Formula & Symmetry & Case & Theory & Remark & Result & measured \\
\hline
C$_{13}$H$_{12}$N$_{2}$O$_{2}$ & #2 & under biaxial strain of +1.6% in the (001) plane & HSE06+D3 & - & strain normal to the (001) plane -1.919 % & - \\
Co$_{2}$Sn$_{3}$Pb & #42 & at the lattice parameters of Rh$_{2}$Sn$_{3}$Pb & r²SCAN & - & computed band gap 0.0 eV & - \\
TaMoSi$_{2}$C$_{4}$ & #156 & - & vdW-DF3-opt1 & - & energy of formation 0.1 eV per atom & - \\
Ni$_{5}$In$_{2}$ & #66 & under biaxial strain of +3% in the (001) plane & TM & - & density of states within about 0.4 eV of the Fermi level 1.080 states/eV per atom & - \\
VNiSi & #62 & under biaxial strain of -3% in the (010) plane & LAK & - & density of states within about 0.4 eV of the Fermi level 0.738 states/eV per atom & - \\
Sn$_{3}$Pb$_{3}$Se$_{5}$Te & #156 & - & r²SCAN & - & computed smallest direct gap 0.198 eV & - \\
neptunium disilicide (NpSi$_{2}$) & #15 & (001) biaxial strain, ε$_{∥}$ = +4.5%, ε$_{⊥}$ = 0 & GGA-PBEsol & - & density of states within about 0.4 eV of the Fermi level 2.015 states/eV per atom; mean in-plane stress, positive in tension 9.465 GPa & - \\
Rb$_{2}$SrSn$_{2}$Te$_{4}$ & #12 & - & SG4 & - & computed band gap 0.6 eV & - \\
CoGaB$_{2}$O$_{6}$ & #148 & alternating spin-up and spin-down (10$\bar{1}$0) planes & GGA-PBEsol & - & volume 8 Å³ per atom & - \\
Nb2Se3 & P21/m & - & PBEsol+D3(BJ)-ATM & - & density of states within about 0.2 eV of the Fermi level 0.405 states/eV per atom & - \\
MoCo$_{7}$ & #187 & - & GGA-PBEsol & - & net moment 0.8 μB per atom & - \\
MnCo2InN & P4/mmm & +0.8% uniaxial strain along [001] & HSE & - & net moment 1.2 μB per atom & - \\
MoRh & #51 & - & PET-OMAD-S (machine-learned potential) & - & energy of formation -0.2 eV per atom & - \\
MnFeRhGe & #216 & - & WC & - & net moment 1.0 μB per atom & - \\
1T-SiTe2 & P-3m1 & +1.5% uniaxial strain along [11-20] & DFT-LDA & - & density of states within about 0.2 eV of the Fermi level 0.467 states/eV per atom; mean Fermi velocity 5.171 10⁵ m/s & - \\
Sr$_{4}$SeTe$_{3}$ & #65 & - & BLYP+D3 & - & hole mass (harmonic mean over directions) 0.374 m_e & - \\
Mo$_{3}$Pt$_{4}$Co & #35 & at the lattice parameters of Mo$_{3}$Ru$_{4}$Co & GGA-PBEsol & - & bulk modulus 366 GPa & - \\
RaHg$_{2}$P$_{2}$ & #164 & - & HSE & doubtful: it includes the strain energy of another functional's geometry & energy of formation -0.4 eV per atom & - \\
MoAs & P63/mmc & - & GGA-PBEsol & - & density of states within about 0.4 eV of the Fermi level 0.508 states/eV per atom; shear modulus (Hill average) 118.6 GPa; Young's modulus (Hill average) 297.2 GPa; Poisson's ratio (Hill average) 0.253; longitudinal speed of sound in a polycrystal 6.320 km/s; transverse speed of sound in a polycrystal 3.632 km/s & - \\
ScNiNSe & #123 & - & r²SCAN-L & doubtful: a missing or small moment may come from starting with too little spin, or none & density of states within about 0.4 eV of the Fermi level 0.480 states/eV per atom & - \\
TaTiIr$_{10}$ & #47 & under biaxial strain of +1% in the (001) plane & GGA-PBEsol & - & volume 14 Å³ per atom & - \\
LiZrPd$_{2}$ & #194 & - & PET-OMAD-S (machine-learned potential) & - & volume 16 Å³ per atom & - \\
NbCu$_{2}$CoAl$_{2}$ & #51 & uniaxially strained by +2% along [010] & DFT-LDA & - & density of states within about 0.4 eV of the Fermi level 0.563 states/eV per atom; energy relative to the unstrained cell 1.248 meV/atom; uniaxial stress, positive in tension 1.535 GPa & - \\
L10 NiFe & P4/mmm & - & HSE & doubtful: it includes the strain energy of another functional's geometry & energy of formation -0.2 eV per atom & - \\
alpha-boric oxide & #152 & uniaxially strained by -1.5% along [0001] & GGA-PBEsol & - & volume 9 Å³ per atom & unstrained B2O3 (P3121): volume = 9.05 Å³/atom (diffraction) \\
FeNi$_{9}$Cu$_{2}$ & #123 & - & GGA-PBEsol & - & net moment 0.6 μB per atom & - \\
LiH$_{2}$I & #11 & - & r²SCAN+D3(BJ) & - & volume 19 Å³ per atom & - \\
C$_{8}$H$_{8}$Fe$_{2}$N$_{8}$O$_{4}$S$_{2}$ & #2 & under an applied pressure of 0.5 GPa & PET-OMat-S+D3(BJ) (machine-learned potential) & doubtful: a label or description may not fit the structure that was computed; without LO-TO splitting & top optical phonon 3154 cm⁻¹ & - \\
GeSi$_{13}$ & #8 & uniaxially strained by +0.8% along [010] & Tersoff (force field) & - & energy relative to the unstrained cell 0.556 meV/atom; uniaxial stress, positive in tension 1.109 GPa & - \\
Fe$_{6}$Co$_{2}$PtNi & #99 & - & HSE & - & computed band gap 0.0 eV & - \\
Cr$_{2}$Ir & #227 & (001) biaxial strain, ε$_{∥}$ = +1%, ε$_{⊥}$ = 0 & r²SCAN & - & density of states within about 0.2 eV of the Fermi level 0.698 states/eV per atom; energy relative to the unstrained cell 5.138 meV/atom; mean in-plane stress, positive in tension 6.644 GPa & - \\
LiFe$_{3}$C & #221 & - & r²SCAN & doubtful & volume 12 Å³ per atom & - \\